Relaxed structures from a DFT study of Au on Al's site in AlF3 (R-3c)

They can include metastable forms and reference structures, such as a clean host or a free molecule. Learned potentials proposed many of the starting structures, and made any amorphous part.

A periodic cell (Al15AuF48, charge -2), relaxed in DD-RSH-CAM with forces of up to 0.16 eV/Å left:
64
Lattice="-4.884 -8.4593 0 -9.768 0 0 -4.884 -2.8198 -8.323" pbc="T T T"
Al -12.174 -7.062 -8.315
Al -7.327 -6.996 -8.312
Al -9.812 -2.841 -8.308
Au -4.818 -2.884 -7.899
F -11.053 -8.096 -7.359
F -7.004 -5.493 -7.367
F -11.283 -3.328 -7.374
F -14.471 -9.894 -7.253
F -13.517 -7.558 -7.27
F -8.87 -9.439 -7.166
F -16.011 -7.903 -7.241
F -8.685 -7.163 -7.169
F -11.62 -5.817 -7.16
F -8.982 -3.91 -7.154
F -13.576 -4.64 -7.064
F -6.906 -2.899 -7.105
Al -14.652 -8.451 -6.253
Al -9.697 -8.363 -6.217
Al -12.172 -4.361 -6.197
Al -7.437 -4.194 -6.204
F -10.832 -9.465 -5.294
F -5.918 -4.656 -5.282
F -12.544 -2.802 -5.311
F -15.778 -9.335 -5.219
F -13.311 -8.999 -5.247
F -14.83 -7.026 -5.228
F -10.156 -7.017 -5.159
F -8.369 -5.289 -5.163
F -10.752 -4.606 -5.164
F -8.444 -8.765 -4.972
F -13.099 -5.211 -4.888
F -7.722 -2.939 -4.934
Al -12.197 -9.853 -4.169
Al -4.891 -5.632 -4.156
Al -12.212 -1.427 -4.175
Al -9.759 -5.639 -4.112
F -11.823 -8.337 -3.353
F -11.098 -2.521 -3.353
F -6.38 -6.08 -3.324
F -7.032 -8.529 -3.057
F -8.751 -6.667 -3.089
F -11.156 -5.995 -3.087
F -9.375 -4.248 -3.088
F -4.702 -4.228 -3.104
F -6.213 -2.273 -3.103
F -3.772 -1.946 -3.132
F -8.658 -1.806 -3.068
F -13.644 -6.579 -3.038
Al -12.199 -7.051 -2.087
Al -7.319 -7.049 -2.076
Al -9.782 -2.818 -2.096
Al -4.885 -2.813 -2.082
F -12.98 -8.248 -1.267
F -10.427 -1.541 -1.282
F -5.916 -7.163 -1.221
F -10.729 -7.447 -1.099
F -7.711 -5.56 -1.106
F -10.844 -3.899 -1.092
F -5.972 -3.753 -1.065
F -3.516 -3.288 -1.08
F -5.146 -1.401 -1.069
F -8.38 -8.007 -0.958
F -12.513 -5.655 -0.964
F -8.406 -3.231 -0.975
